Task: estimate the PBEsol+U result for CrF2 (P21/c).
Answer: largest spin moment on one atom 3.110 μB
As measured, it has an ordered moment of 3.6 μB (for Cr, give or take 0.2, at 1.9 K, by neutron diffraction, on a powder).

Task: estimate the PBE+D3(BJ) result for rhombohedral ordered In0.5Ga0.5P0.5Sb0.5 (R3m) (-2.4% [0001] uniaxial strain).
Answer: density of states within about 0.2 eV of the Fermi level 0.140 states/eV per atom, energy relative to the unstrained cell 4.287 meV/atom and uniaxial stress, positive in tension -2.172 GPa

Q: What does TPSS give for Pt2Bi (P4/nmm)?
A: The density of states within about 0.2 eV of the Fermi level is 0.495 states/eV per atom.

Q: What does LAK give for rhombohedral TaMoCSi (R3m) (remark: doubtful: it includes the strain energy of another functional's geometry)?
A: The energy of formation is -0.13 eV/atom.